Computed values

Calculations on Si2Se in Cmcm, orthorhombic with r2SCAN+rVV10 yield a modulus of rigidity of 27 GPa and an elastic modulus (E) of 67 GPa.

Calculations on WC-type NbN in P-6m2, hexagonal with r²SCAN yield a modulus of rigidity of 226 GPa and an elastic modulus (E) of 553 GPa. In experiments on NbN (hexagonal epsilon, P63/mmc), the shear modulus is 201 GPa (ceramic, 300 K, ultrasonic measurements). In experiments on NbN (ε, hexagonal, P63/mmc), the Young's modulus is 480 GPa.

With r²SCAN, we obtain for Sc2TeO6 in P321 a modulus of rigidity of 73 GPa and an elastic modulus (E) of 191 GPa.

With r²SCAN, we obtain for SrZn2O3 in Immm, orthorhombic a modulus of rigidity of 61 GPa and an elastic modulus (E) of 158 GPa.